r2SCAN meta-GGA predicts that the Ag_{Pt} defect in CaF2-type PtAl2 (sublattice concentration 1/8) has a unit-cell parameter a of 5.920 Å, an average of the 8 shortest interatomic distances from the doping site of 2.635 Å and a ΔV/V (per-atom volumes) of 0.958 %. r2SCAN meta-GGA gives CuAl6 (space group I4/mmm) a unit-cell parameter a of 2.814 Å and a unit cell dimension c of 26.72 Å. r2SCAN meta-GGA predicts that the Zr_{Hf} defect in HfTi3C3N (space group R3m) (sublattice concentration 1/4) has a unit-cell parameter a of 3.117 Å, a unit cell dimension c of 30.32 Å, an average of the 6 shortest interatomic distances from the doping site of 2.252 Å and a ΔV/V (per-atom volumes) of 0.321 %. rVV10 gives the Sb_{S} defect (site 2 of 3) in In2S3 (space group P1) (sublattice concentration 1/21) a unit-cell parameter a of 3.901 Å, a unit-cell parameter b of 3.944 Å, a unit cell dimension c of 9.259 Å, an average of the 3 shortest interatomic distances from the doping site of 2.865 Å and a ΔV/V (per-atom volumes) of 1.619 %. r2SCAN meta-GGA predicts that the Ni_{Si} defect in TiSi2 (space group P3_212) (sublattice concentration 1/18) has a unit-cell parameter a of 4.702 Å, a unit cell dimension c of 6.565 Å, an average of the 10 shortest interatomic distances from the doping site of 2.629 Å and a ΔV/V (per-atom volumes) of -0.092 %. r2SCAN meta-GGA predicts that the Mn_{Ta} defect (site 2 of 3) in Ta5Rh (space group P4/mmm) (sublattice concentration 1/20) has a unit-cell parameter a of 3.245 Å, a unit cell dimension c of 9.750 Å, an average of the 14 shortest interatomic distances from the doping site of 2.973 Å and a ΔV/V (per-atom volumes) of -0.743 %. r2SCAN meta-GGA predicts that Al substituting for Ga in In6Ga2PtO8 (space group Fm-3m) (1 in 4) has a unit-cell parameter a of 10.01 Å, an average of the 4 shortest interatomic distances from the doping site of 1.814 Å and a ΔV/V (per-atom volumes) of -0.585 %. r2SCAN meta-GGA gives the C_{N} defect (next to 1 Si) in HfGe4SiN8 (space group R3m) (sublattice concentration 1/32) a unit-cell parameter a of 5.903 Å, a unit cell dimension c of 14.36 Å, a mean shortest interatomic distance from the doping site of 1.879 Å and a ΔV/V (per-atom volumes) of 0.350 %. DFT (PBEsol) gives AgAs2 (space group P21/c) a unit-cell parameter a of 6.333 Å, a unit-cell parameter b of 5.444 Å, a unit cell dimension c of 8.360 Å, a density of 6.444 g/cm^3, a ⟨dNN⟩ of 2.477 Å and an angle β between the conventional lattice vectors a and c of 112.8 degrees. r2SCAN meta-GGA gives BaAg2Al (space group R-3m) a unit-cell parameter a of 4.614 Å, a unit cell dimension c of 17.50 Å, a density of 5.867 g/cm^3, a ⟨dNN⟩ of 2.879 Å and a smallest interatomic separation of 2.707 Å. DFT (PBEsol) predicts that TaNb2MoCo8 (space group P-4m2) has a unit-cell parameter a of 4.679 Å and a unit cell dimension c of 6.615 Å. r2SCAN meta-GGA gives In6GaP3As4 (space group R3m) a unit-cell parameter a of 4.215 Å and a unit cell dimension c of 72.30 Å. r2SCAN meta-GGA predicts that 6R-CaSi2 (space group R-3m) has a unit-cell parameter a of 3.869 Å and a unit cell dimension c of 30.38 Å. In experiments on it, a = 3.856, c = 30.652 Å (6R polytype, hexagonal setting, powder X-ray diffraction with LaB6 standard). DFT (PBEsol) gives the Ga_{Ge} defect in CrRuFeGe (space group R3m) (sublattice concentration 1/8) a unit-cell parameter a of 4.100 Å, a unit cell dimension c of 10.03 Å, an average of the 8 shortest interatomic distances from the doping site of 2.529 Å and a ΔV/V (per-atom volumes) of -0.086 %. HSE06 hybrid DFT gives the Ru_{Fe} defect in K2FeC4O4 (space group Fddd) (sublattice concentration 1/4) a unit-cell parameter a of 5.619 Å, a unit-cell parameter b of 11.57 Å, a unit cell dimension c of 23.71 Å, an average of the 4 shortest interatomic distances from the doping site of 1.877 Å and a ΔV/V (per-atom volumes) of 1.745 %. r2SCAN meta-GGA gives YRh3P (space group I4mm) a unit-cell parameter a of 3.962 Å, a unit cell dimension c of 10.40 Å, a density of 8.714 g/cm^3, a ⟨dNN⟩ of 2.382 Å and a smallest interatomic separation of 2.194 Å. r2SCAN meta-GGA predicts that the Cu_{Mg} defect in chalcopyrite MgGeP2 (sublattice concentration 1/10) has a unit-cell parameter a of 5.732 Å, a unit cell dimension c of 10.57 Å, an average of the 4 shortest interatomic distances from the doping site of 2.331 Å and a ΔV/V (per-atom volumes) of -1.630 %. DFT (PBEsol) predicts that InAl5N3P3 (space group P3m1) has a unit-cell parameter a of 3.537 Å and a unit cell dimension c of 17.20 Å. r2SCAN meta-GGA predicts that Ba2V5O9 (space group P4/mmm) has a unit-cell parameter a of 3.921 Å and a unit cell dimension c of 11.72 Å. r2SCAN meta-GGA predicts that Pb substituting for P in CuPN2 (space group I-42d) (1 in 8) has a unit-cell parameter a of 4.509 Å, a unit cell dimension c of 7.953 Å, an average of the 4 shortest interatomic distances from the doping site of 2.108 Å and a ΔV/V (per-atom volumes) of 5.627 %. r2SCAN meta-GGA gives the Sr_{Ba} defect in BaPtCu (space group P-6m2) (sublattice concentration 1/8) a unit-cell parameter a of 4.347 Å, a unit cell dimension c of 4.469 Å, an average of the 12 shortest interatomic distances from the doping site of 3.330 Å and a ΔV/V (per-atom volumes) of -1.144 %. r2SCAN meta-GGA gives the N_{O} defect in FrNbOBr4 (space group C2) (sublattice concentration 1/5) a unit-cell parameter a of 13.41 Å, a unit-cell parameter b of 4.134 Å, a unit cell dimension c of 8.637 Å, a mean shortest interatomic distance from the doping site of 1.819 Å and a ΔV/V (per-atom volumes) of -0.113 %. r2SCAN meta-GGA predicts that Hf3Zr9Mo3C14F (space group Cm) has a unit-cell parameter a of 5.688 Å, a unit-cell parameter b of 9.853 Å and a unit cell dimension c of 13.42 Å. HSE06 hybrid DFT gives KCd2Zn2As3 (space group R-3m) a unit-cell parameter a of 4.259 Å, a unit cell dimension c of 37.84 Å, a density of 5.191 g/cm^3, a ⟨dNN⟩ of 2.682 Å and a smallest interatomic separation of 2.484 Å. r2SCAN meta-GGA predicts that the In_{Nb} defect in A15 Nb3Sn (space group Pm-3n) (sublattice concentration 1/24) has a unit-cell parameter a of 5.316 Å, an average of the 14 shortest interatomic distances from the doping site of 3.146 Å and a ΔV/V (per-atom volumes) of 0.684 %. r2SCAN meta-GGA predicts that the La_{Y} defect in Mg3Y3CuSi2 (space group P-62m) (sublattice concentration 1/9) has a unit-cell parameter a of 7.215 Å, a unit cell dimension c of 4.296 Å, an average of the 15 shortest interatomic distances from the doping site of 3.385 Å and a ΔV/V (per-atom volumes) of 1.614 %. r2SCAN meta-GGA gives Fe substituting for Co (site 3 of 3) in IrCo7Si8 (space group R3) (1 in 14) a unit-cell parameter a of 6.273 Å, a unit cell dimension c of 15.40 Å, an average of the 13 shortest interatomic distances from the doping site of 2.538 Å and a ΔV/V (per-atom volumes) of 0.119 %. r2SCAN meta-GGA gives Sr3AlO (space group Pm-3m) a unit-cell parameter a of 5.173 Å, a density of 3.668 g/cm^3, a ⟨dNN⟩ of 2.801 Å and an average nearest-neighbor distance around Al (CN = 12) of 3.658 Å. r2SCAN meta-GGA gives ScBiRu2O6 (space group R3) a unit-cell parameter a of 5.460 Å and a unit cell dimension c of 13.73 Å. r2SCAN meta-GGA gives the Se_{I} defect (site 2 of 4) in CdI3 (space group C2) (sublattice concentration 1/36) a unit-cell parameter a of 13.21 Å, a unit-cell parameter b of 6.904 Å, a unit cell dimension c of 9.412 Å, an average of the 2 shortest interatomic distances from the doping site of 2.754 Å and a ΔV/V (per-atom volumes) of -0.611 %. r2SCAN meta-GGA predicts that InAlPAs (space group I2_12_12_1) has a unit-cell parameter a of 5.785 Å, a unit-cell parameter b of 5.790 Å and a unit cell dimension c of 11.53 Å. HSE06 hybrid DFT gives Cs2SnCl6 (space group P-3m1) a unit-cell parameter a of 7.382 Å, a unit cell dimension c of 6.375 Å, a density of 3.296 g/cm^3, a ⟨dNN⟩ of 2.726 Å and a smallest interatomic separation of 2.448 Å.